- 4H-germanium in P6<sub>3</sub>/mmc, #194: CHGNet 0.3.0 (machine-learned potential) cell volume per atom 23.9 A^3/atom; vs measured: Ge (Fd-3m): volume 22.64 Å³/atom (298 K, diffraction)
- tetragonal AlH<sub>2</sub>F in P4/mmm, #123: r2SCAN cell volume per atom 10.2 A^3/atom
- monoclinic ZnGaS<sub>2</sub>Cl in P2/m, #10, at 4.5 GPa: PET-OMAD-S (machine-learned potential) cell volume per atom 18.2 A^3/atom
- orthorhombic SnPbSeTe in Pmn2<sub>1</sub>, #31, at 3 GPa: rev-vdW-DF2 cell volume per atom 28.6 A^3/atom
- WZ aluminum arsenide, +1.2% biaxial strain in the (10-10) plane: PET-OMat-S (machine-learned potential) cell volume per atom 24.0 A^3/atom; vs measured: unstrained AlAs (F-43m): volume 22.67 Å³/atom (diffraction)
- alpha-copper indium diselenide, +1% biaxial strain in the (001) plane: PBE cell volume per atom 25.6 A^3/atom; vs measured: unstrained CuInSe2 (I-42d): volume 24.26 Å³/atom (diffraction)
- trigonal CoPtNi in P3m1, #156, -0.75% uniaxial strain along [11-20]: SevenNet-l3i5 (machine-learned potential) cell volume per atom 13.0 A^3/atom
- hexagonal Mn<sub>2</sub>As (dimanganese arsenide) in P-62m, #189: SevenNet-0 (machine-learned potential) cell volume per atom 13.5 A^3/atom; vs measured: Mn2As (P4/nmm): volume 14.86 Å³/atom (diffraction)